{"compound": "trigonal ordered CdS0.25Se0.25Te0.5", "space_group": "P3m1, #156", "system": "-1.5% (0001) biaxial strain", "method": "MACE-MPA-0 (machine-learned potential)", "mean atomic volume [Å³/atom]": 31.9}
{"compound": "BaMoP2O8", "space_group": "P-3m1", "method": "PET-OMat-S (machine-learned potential)", "mean atomic volume [Å³/atom]": 15.2, "experiment": "BaMoP2O8 (C2/m): volume 14.06 Å³/atom (diffraction)"}